Calculated properties

NaCl-type sodium hydride by PBE → volume 14.1 Å³ per atom [experimental value: volume 14.53 Å³/atom (diffraction)]
strontium titanium trioxide (SrTiO3) (R3m) by PBEsol → mean electron effective mass 0.65 electron masses [experimental value: SrTiO3 (Pm-3m): electron mass 1.5 mₑ (a cyclotron mass, at a low temperature, by quantum oscillations, on electron-doped single crystals)]
indium gallium selenide In2GaSe3 (Immm) by PBEsol (remark: doubtful: it includes the strain energy of another functional's geometry) → formation energy -0.41 eV per atom
Ca4V2O7 (Cmce) by r2SCAN → theoretical gap between filled and empty bands at the mesh's k-points, which can be wider than the band gap (0 if under 0.1 eV) 0.17 eV